First-principles data

Calculations on Ti3Zr3Ge2As (space group P-62m) (-1% biaxial strain in the (0001) plane) with PET-MAD-S 1.6 (machine-learned potential) yield an average volume per atom of 18 Å^3/atom.
Calculations on K3GeSe3 (space group C2/m) with r²SCAN yield an average volume per atom of 32 Å^3/atom.
With SCAN, we obtain for 1T-palladium diselenide (+1% uniaxial strain along [0001]) an average volume per atom of 20 Å^3/atom. Experiment gives unstrained PdSe2 (Pbca) a volume of 21.20 Å³/atom (diffraction).
With GGA-PBEsol, we obtain for MgTaCo2 (space group P4/mmm) (+1.6% biaxial strain in the (001) plane) an average volume per atom of 14 Å^3/atom.